DFT results

According to EAM (force field), Mo2Fe [P-3m1, #164] (P-3m1 order with 50% unlike pairs) has a volume of 14 Å³/atom.

According to RPBE, TiHfLaKO6 [F-43m, #216] has a calculated smallest direct gap of 2.498 eV.

According to PET-OMat-S (machine-learned potential), ZrSi [Cmmm, #65] has a volume of 18 Å³/atom. Measurements on ZrSi (Cmcm) find a volume of 17.49 Å³/atom (diffraction).

At the DFT-PBE level, VNbZnCdO7 [P1, #1] (-3% biaxial strain in the (001) plane, other dimensions held) shows a mean distance to the nearest neighbour of 1.814 Å, a shortest distance from Nb to its first shell of neighbours of 1.834 Å and a longest distance from Nb to its first shell of neighbours of 1.934 Å.

According to PET-OMat-S (machine-learned potential), MgNiCo4O8 [F-43m] has a bulk modulus of 192 GPa.

At the DFT-PBE level, HfMo2N3 [P-6m2] (+3% biaxial strain in the (10-10) plane) shows a density of states within about 0.4 eV of the Fermi level of 0.445 states/eV per atom, an energy relative to the unstrained cell of 38.34 meV/atom and a mean in-plane stress, positive in tension of 18.38 GPa.

At the LAK level, dhcp Pd shows a volume of 16 Å³/atom. In the lab, Pd (Fm-3m) shows a volume of 14.75 Å³/atom (diffraction).

At the MACE-MPA-0 (machine-learned potential) level, hexagonal LaH3O3 [P6_3/m, #176] shows a volume of 10 Å³/atom.

According to PET-OMat-S (machine-learned potential), RuIrNiCu [Pmm2] (-1.5% uniaxial strain along [100]) has an energy relative to the unstrained cell of 3.158 meV/atom and a uniaxial stress, positive in tension of -5.339 GPa.

At the PBE0 level, TiBi2PbO6 [R3, #146] (+1% biaxial strain in the (0001) plane) (remark: doubtful: the k-points may have missed a band edge, or a crossing of bands) shows a calculated smallest direct gap of 4.078 eV.

According to DFT-PBE, ordered Hg0.25Zn0.75S [P3m1, #156] has a mean electron mass of 0.12 m_e.

At the DFT-PBE level, Al2ScLa3O9 [P4/mmm, #123] shows an energy of formation of -3.3 eV/atom.

At the DFT-PBEsol level, Sc4O3S3 [P2/m, #10] (at 4 GPa) shows a volume of 15 Å³/atom.

According to DFT-PBEsol, NiTi2HfSi4 [Pm, #6] (-0.75% biaxial strain in the (100) plane) has a volume of 15 Å³/atom.

According to DFT (LDA), SnZrSr2O6 [P4/m, #83] (+1% biaxial strain in the (110) plane) has a mean electron mass of 0.44 m_e.

According to DFT-PBEsol, Ru3W2 [Fmmm, #69] (on the lattice of W2Mo3) has a density of states within about 0.2 eV of the Fermi level of 1.515 states/eV per atom.

According to DFT (r2SCAN), Cd4S2TeSe [Pmm2, #25] (Pm order with 62% unlike pairs) has a volume of 29 Å³/atom.

According to DFT (r2SCAN), Sr4CoTaO8 [Cmmm] has a net moment of 0.0 μB/atom.

At the PW91 level, AlB5N6 [Cm] shows a calculated band gap of 4.7 eV.

At the PW91 level, Sc2BiTiO6 [R32, #155] shows a volume of 13 Å³/atom.

At the DFT (r2SCAN) level, AlInAs2 [P-3m1] (at 2 GPa) shows a calculated band gap of 0.0 eV.

At the HSE06@PBE level, monoclinic HfO2 [P2_1/c, #14] shows a calculated band gap of 5.9 eV. Experimentally, it has a band gap of 5.8 eV (monoclinic).

At the vdW-DF-cx+U level, ordered Cd0.5Zn0.5O [R3m, #160] (remark: doubtful: the gap is so narrow that the bands may be inverted) shows a hole mass (harmonic mean over directions) of 0.200 m_e.

According to bond-order (force field), Cd2SeTe [P3m1] (+1.5% biaxial strain in the (0001) plane) has an energy relative to the unstrained cell of 3.659 meV/atom and a mean in-plane stress, positive in tension of 1.229 GPa.